MS1 predicts that CTe2 [Pbcn] (at 1 GPa) has a hole conductivity effective mass (directional harmonic mean) of 0.270 m_0. GAM predicts that trigonal Sr3Nb2TiO9 [P-3m1] has a DOS within ~0.4 eV of E_F of 0.256 states/eV per atom. DFT-PBEsol predicts that ε-bismuth oxide (-1.2% biaxial strain in the (001) plane) has a mean atomic volume of 17.1 Å³ per atom. Experimentally, unstrained Bi2O3 (Pccn) has a volume of 17.62 Å³/atom (293 K, diffraction). SevenNet-l3i5 (machine-learned potential) predicts that monoclinic IrCo4Ni3 [C2/m] has a wavenumber of the lowest-lying optical phonon at the Brillouin zone centre (negative if imaginary) of 77.92 cm^-1. DFT (LDA) gives orthorhombic Cr2O [Pbcn] (on the lattice of Cr2N) a calculated band-gap energy of 0.00 eV. hybrid DFT (HSE06) predicts that monoclinic InFeGaF6 [C2] (spins up-down-up-down) has a net magnetic moment μ of 0.00 Bohr magnetons per atom. DFT-PBEsol gives trigonal Pt2Al3 [P-3m1] (+1.2% uniaxial strain along [0001]) a wavenumber of the lowest-lying optical phonon at the Brillouin zone centre (negative if imaginary) of 109.8 cm^-1. DFT-PBEsol gives rhombohedral Ni3Au2Ga2 [R-3m] a DOS within ~0.2 eV of E_F of 0.558 states/eV per atom, a shear modulus (VRH average) of 40.12 GPa, a Young's modulus E in the Hill approximation of 111.2 GPa, a Hill-averaged Poisson ratio of 0.386, a longitudinal wave velocity of the polycrystalline aggregate of 4.194 km/s and a speed of sound (shear waves, polycrystal) of 1.806 km/s. PET-MAD-S 1.6 (machine-learned potential) gives orthorhombic Sr4In2Ag6Sn3Ge5 [Fmm2] a mean atomic volume of 23.8 Å³ per atom. hybrid DFT (HSE06) predicts that cubic MgPd2Ag [Fm-3m] has a mean atomic volume of 16.0 Å³ per atom. DFT-PBEsol gives monoclinic Ga4AlSb5 [Cm] (+1.5% uniaxial strain along [0001], other dimensions held) (remark: doubtful: it relaxed to a cell whose proportions differ from the given one's by over 8%) an energy relative to the unstrained structure of 1.932 meV atom⁻¹ and a uniaxial stress σ (positive in tension) of 1.520 GPa. SevenNet-0 (machine-learned potential) gives Mn13Fe3 [Amm2] a bulk modulus B of 264 GPa. SevenNet-0 (machine-learned potential) gives monoclinic MnRh2Ni6 [C2/m] a mean atomic volume of 11.8 Å³ per atom. vdW-DF2 predicts that tetragonal Ni2NbGe2 [I4/mmm] has a calculated band-gap energy of 0.00 eV. DFT (r2SCAN) predicts that PuGa [I4/mmm] (+2.25% uniaxial strain along [110]) has a DOS within ~0.2 eV of E_F of 1.786 states/eV per atom, an electron spin polarization in an energy window around E_F of 78.24 %, a maximum atom-resolved spin moment of 5.363 Bohr magnetons, an energy relative to the unstrained structure of 15.28 meV atom⁻¹ and a uniaxial stress σ (positive in tension) of 1.800 GPa. vdW-DF-cx gives monoclinic Pb5Se5S [C2/m] a DOS within ~0.4 eV of E_F of 0.584 states/eV per atom. DD-PBE0 predicts that triclinic C16H4Cl4N4 [P-1] (at 1.5 GPa) has a calculated minimum direct band gap of 2.830 eV. OFR2 predicts that tetragonal CuHg2AlSe4 [I-42m] has a calculated band-gap energy of 0.00 eV. PET-OMAD-S (machine-learned potential) predicts that trigonal Nb4MoSi3C8 [P3m1] (-0.8% biaxial strain in the (0001) plane) has a mean atomic volume of 12.3 Å³ per atom. LAK gives monoclinic HfVS4 [C2/m] a net magnetic moment μ of 0.17 Bohr magnetons per atom. SevenNet-0 (machine-learned potential) gives CsNa2Sb [R3m] a wavenumber of the lowest-lying optical phonon at the Brillouin zone centre (negative if imaginary) of 46.47 cm^-1. hybrid DFT (HSE06) gives W2B3 [Cmcm] a DOS within ~0.2 eV of E_F of 0.306 states/eV per atom. DFT (r2SCAN) gives KHF2 [C2/m] (on the lattice of TlHF2) a Debye temperature derived from elastic moduli of 244.8 K. DFT (r2SCAN) predicts that orthorhombic K4Au2PBi [Amm2] (+1% uniaxial strain along [100]) (remark: doubtful) has a hole conductivity effective mass (directional harmonic mean) of 1.182 m_0.